DFT results

Within PET-MAD-S 1.6 (machine-learned potential), Sn6Se2Te3S (C2) is found to have a formation energy from the elements of -0.33 eV/atom.
Ba2Rh2Zn (Immm) was studied in r2SCAN+D3(BJ)-ATM, where its formation energy from the elements equals -0.32 eV/atom.
CdSiPBi (I212121) was studied in LDA, where its bulk elastic modulus equals 59 GPa.
Ba2InSi3 (Cm) (with the lattice vectors of Ba2InGa3) was studied in rev-vdW-DF2, where its calculated band gap Eg equals 0.00 eV.
Nb2In (I4/mmm) was studied in r²SCAN (remark: doubtful), where its unscreened plasma frequency along c equals 2.224 eV.
Na2LiGaI4 (I4/mmm) was studied in PET-OMat-S (machine-learned potential), where its volume equals 33.7 Å³/atom.
In2AlGaTeSe3 (Cm) was studied in LDA (remark: doubtful: it includes the strain energy of another functional's geometry), where its formation energy from the elements equals -0.42 eV/atom.
PtLi2In (P4/mmm) (with the lattice vectors of PtAu2In) was studied in HISS, where its calculated band gap Eg equals 0.00 eV.
W2STe2Se (Cm) was studied in r2SCAN+rVV10, where its average electron effective mass equals 0.50 m0.
Within PBEsol, Ba2V3O9 (P21) (+1.5% uniaxial strain along [001]) is found to have a volume of 14.8 Å³/atom. In experiments on unstrained Ba2V3O9 (P21), the volume is 14.70 Å³/atom (diffraction).
Within M05, B2CSe (I-42d) (on the lattice of B2CS) is found to have a calculated band gap Eg of 2.14 eV.
Within HSE12s, LaAgMgCd4 (P4/mmm) is found to have an electronic DOS in a window of about ±0.2 eV centered on the Fermi energy of 0.663 states/eV per atom, a polycrystalline shear modulus in the Voigt-Reuss-Hill approximation of 16.74 GPa, an E_Hill of 44.82 GPa, an elastic modulus C11 of 73.03 GPa, an elastic modulus C12 of 24.68 GPa and an elastic modulus C13 of 39.23 GPa.
Within PBEsol, InAl4P2As3 (R3m) is found to have a volume of 22.8 Å³/atom.
Within MS0, ScAlN2 (P3m1) (biaxially strained by -1.6% in the (0001) plane) is found to have a calculated band gap Eg of 3.38 eV.
Within HSEsol+SOC, Nb4PdIn (P2/m) is found to have an electronic DOS in a window of about ±0.4 eV centered on the Fermi energy of 0.477 states/eV per atom.
Within PBEsol, InAl3Sb4 (Cm) is found to have a calculated band gap Eg of 0.89 eV.